Calculated properties

formula  space group  system  theory  remark  result  experiment
Mn2Pt6B  Fm-3m  (211) surface  DFT-r2SCAN  -  specific surface energy 1.9 J/m2  -
orthorhombic Y5In2O2  Imma  -  DFT-r2SCAN  -  magnetic moment per atom 0.0 Bohr magnetons per atom  -
alpha-Sr3(PO4)2  -  -  DFT-r2SCAN  -  average volume per atom 13 Å3/atom  volume = 12.76 Å³/atom (diffraction)
Ca2DyPd3  Cmmm  -  DFT-r2SCAN  -  bulk modulus B0 66 GPa  -
orthorhombic LaNiSn2  Cmcm  -  DFT-r2SCAN  -  formation energy from the elements -0.7 eV per atom  -
orthorhombic Ba3Ag3Cd2 (010) surface  Cmcm  -  DFT-r2SCAN  -  workfunction 2.2 eV  -
chalcopyrite AgInTe2 (110) surface  -  atoms: as cut, against: water  band alignment (HSE06, as a correction to r2SCAN+rVV10)  -  CBM energy above the H⁺/H₂ level at pH 7 (HSE06) -0.15 eV; HSE06 driving force for water oxidation at pH 7 -0.10 eV; limiting driving force for water splitting at pH 7 (HSE06) -0.15 eV  -
Ru2MnGe  Fm-3m  -  DFT-r2SCAN  -  average volume per atom 13 Å3/atom  -
LaCo2As2  I4/mmm  -  DFT-r2SCAN  -  site magnetic moment (max.) 1.04 μ_B; spontaneous magnetization 0.27 T; magnitude of the spin polarisation P at the Fermi energy 2 %; energetic preference for ferromagnetism over the lowest-lying alternative ordering 6 meV per magnetic atom  net moment = 0.176 μB/atom (with 1.98 Co atoms per formula unit, at 10 K, from the magnetisation in a field, on a polycrystal)
triclinic BaTi6O13  P-1  -  HSE06 (on a learned potential's structures, which DFT didn't relax again where its forces were small, with any size correction from that potential's own relaxations, and in HSE06's lattice)  here with no correction for the supercell's size  O vacancy migration barrier for 3D diffusion (HSE06) 1.48 eV  -
orthorhombic BaTi4O9  Pmmn  neutral Ti vacancy  DFT-r2SCAN  -  total magnetic moment change ΔM upon vacancy formation 2 μ_B  -
monoclinic Zr8N7  C2/m  -  DFT-r2SCAN  -  elongation of the Wulff shape 1; flatness of the equilibrium crystal shape 1.01; fractional area of the dominant set of symmetry-equivalent faces on the Wulff polyhedron 63 %; weighted surface energy of the Wulff shape 1.648 J/m2; formation energy ΔEf for a 5 nm crystallite -1.643 eV per atom; ECS sphericity 0.82  -
orthorhombic Cu3AsSe4  Pmn21  -  DFT-r2SCAN  -  modulus of elasticity in shear 28 GPa; Young's modulus of elasticity 74 GPa  Cu3AsSe4 (I-42m): shear modulus = 25.2 GPa (298 K, ultrasound), Young's modulus = 70 GPa (298 K)
tetragonal La2PdGa7 (112) surface  P4mm  -  RPBE  -  H adsorption energy (RPBE) -0.07 eV; S adsorption energy (RPBE) -1.57 eV; RPBE adsorption energy difference E_ads(H) − E_ads(S) 1.50 eV  -
tetragonal PrPaO4 (112) surface  I41/amd  -  the study of adsorption in HSE06+D4 (starting from r2SCAN's structures)  -  HSE06-D4 adsorption energy of CO -0.33 eV  -
Cu2Ta4O11  C2/c  -  DFT-r2SCAN  -  modulus of elasticity in shear 44 GPa; Young's modulus of elasticity 124 GPa  -